DFT results

Formula	Symmetry	System	Theory	Remark	Atomic volume [Å^3/atom]	lab value
TaCr2	Fd-3m	-	PET-OMat-S (machine-learned potential)	-	13.9	TaCr2 (P63/mmc): volume = 14.11 Å³/atom (diffraction)
SiTe₂	P2₁/c, #14	-	r2SCAN meta-GGA	-	34.2	-
CrIrTe	Cmcm, #63	external pressure of 4 GPa	rVV10	-	19.6	-
Hf₂MoPt	P4/mmm, #123	-	DFT (PBEsol)	-	17.6	-
Ca₂PtAu	Amm2, #38	-	HSE06 hybrid DFT	-	24.4	-
MnTiCl6	R-3	-	HSE06 hybrid DFT	-	23.2	-
Sr₃Ag₂Zn₂P₄	P3̄m1, #164	-	PET-OMAD-S (machine-learned potential)	-	21.5	-
U₂TlSe₆	Immm, #71	+3.6% (001) biaxial strain	r2SCAN meta-GGA	doubtful	28.8	unstrained U2TlSe6 (Immm): volume = 26.97 Å³/atom (100 K, diffraction)